Calculated properties

When AuSn (P63/mmc) is measured, the Poisson's ratio is 0.3 (hexagonal, resonance). δ-AuSn (space group P63/mmc) was studied in hybrid DFT (HSE06), where its elastic stiffness c13 equals 55.75 GPa, its elastic stiffness c33 equals 158.8 GPa, its elastic stiffness c44 equals 26.48 GPa, its Poisson's ratio νH in the Hill approximation equals 0.377, its polycrystalline longitudinal sound velocity equals 3.132 km/s and its transverse elastic wave velocity in the polycrystal equals 1.392 km/s.
Within AM05, thoreaulite (Ta2SnO6) (-3% biaxial strain parallel to (010)) is found to have a theoretical energy gap of 2.0 eV.